crystal, symmetry, case, measured, theory, mean atomic volume [Å³/atom]
beta-TiBr3, P63/mcm, +2.4% biaxial strain in the (0001) plane, unstrained TiBr3 (R-3): volume = 28.21 Å³/atom (diffraction), PBE+D3(BJ), 28.6